Calculated properties

Sn2Pb2SSe3 (space group Pm) was studied in rev-vdW-DF2, where its mean atomic volume equals 27.6 Å³ per atom. In the lab, GeTe (Fm-3m) shows a volume of 26.81 Å³/atom (diffraction). hexagonal GeTe (space group P63/mmc) was studied in PET-OMAD-S (machine-learned potential), where its mean atomic volume equals 26.2 Å³ per atom. In the lab, MnO (Fm-3m) shows a volume of 10.98 Å³/atom (diffraction). Within DFT-PBE, NiAs-type MnO (space group P63/mmc) is found to have a mean atomic volume of 10.9 Å³ per atom. Experiment gives Sr2CuO3 (Immm) a volume of 14.54 Å³/atom (diffraction). orthorhombic Sr2CuO3 (space group Immm) was studied in MACE-MPA-0 (machine-learned potential), where its mean atomic volume equals 14.9 Å³ per atom. Within DFT-r2SCAN, rhombohedral ordered Hg0.875Zn0.125Se0.375Te0.625 (space group R3m) (+2.25% biaxial strain in the (0001) plane) is found to have a mean atomic volume of 33.3 Å³ per atom. Within Stillinger-Weber (force field), tetragonal Zn3SSe2 (space group I-4m2) (-1% uniaxial strain along [001]) is found to have a mean atomic volume of 21.8 Å³ per atom. trigonal ordered Ge0.25Si0.75 (space group P3m1) was studied in SevenNet-l3i5 (machine-learned potential), where its mean atomic volume equals 21.2 Å³ per atom. Ta3WO8 (space group Cmmm) was studied in DFT-PBEsol, where its mean atomic volume equals 11.5 Å³ per atom. Within DFT-PBEsol, GaAl5P2Sb4 (space group Cm) is found to have a mean atomic volume of 26.0 Å³ per atom. cubic SnPb3Te4 (space group Pm-3m) was studied in PBE+rVV10L, where its mean atomic volume equals 34.0 Å³ per atom. tetragonal Hf2PbSiO8 (space group I-4m2) was studied in DFT-PBEsol, where its mean atomic volume equals 12.2 Å³ per atom. trigonal RhRu2Ag (space group P3m1) was studied in PET-OMat-S (machine-learned potential), where its mean atomic volume equals 14.8 Å³ per atom. As measured, unstrained CdSe (P63mc) has a volume of 28.05 Å³/atom (diffraction). Within PBEsol+D3(BJ), wurtzite CdSe (-0.5% uniaxial strain along [0001]) is found to have a mean atomic volume of 27.0 Å³ per atom. When Ag (P63/mmc) is measured, the volume is 17.81 Å³/atom (diffraction). hcp Ag was studied in CHGNet 0.3.0 (machine-learned potential), where its mean atomic volume equals 18.0 Å³ per atom. Within DFT-PBE, trigonal ordered ZnS0.5Se0.5 (space group P3m1) is found to have a mean atomic volume of 21.8 Å³ per atom. Within DFT-PBE, tetragonal Al2TeO6 (space group P42/mnm) is found to have a mean atomic volume of 10.0 Å³ per atom. Within DFT-PBEsol, rhombohedral KNbS3 (space group R3m) is found to have a mean atomic volume of 22.9 Å³ per atom. As measured, ZrO2 (P21/c) has a volume of 11.88 Å³/atom (diffraction). Within PET-MAD-S 1.6+D3(BJ) (machine-learned potential), monoclinic ZrO2 (space group P21/c) is found to have a mean atomic volume of 11.7 Å³ per atom. rhombohedral ordered Mg0.4Zn0.6S0.8Se0.2 (space group R3m) was studied in DFT-PBEsol, where its mean atomic volume equals 21.1 Å³ per atom. Within DFT-PBEsol, orthorhombic SrScSn2Si2 (space group Amm2) (-0.5% biaxial strain in the (001) plane) is found to have a mean atomic volume of 22.6 Å³ per atom. Within GFN1-xTB (tight binding), trigonal TiPtS2Se2 (space group P-3m1) (+3% biaxial strain in the (0001) plane) (remark: doubtful: it relaxed to a cell whose proportions differ from the given one's by over 8%) is found to have a mean atomic volume of 18.4 Å³ per atom. monoclinic PbRu3O8 (space group C2/m) (-2% uniaxial strain along [001]) was studied in DFT-PBE, where its mean atomic volume equals 11.8 Å³ per atom. orthorhombic La2Sc3N5 (space group Immm) was studied in PET-OMAD-S (machine-learned potential), where its mean atomic volume equals 13.7 Å³ per atom. Measurements on unstrained Ni6MnO8 (Fm-3m) find a volume of 9.60 Å³/atom (diffraction). rhombohedral Ni6MnO8 (space group R-3m) (-0.5% biaxial strain in the (0001) plane) was studied in PET-OMat-S (machine-learned potential), where its mean atomic volume equals 9.9 Å³ per atom.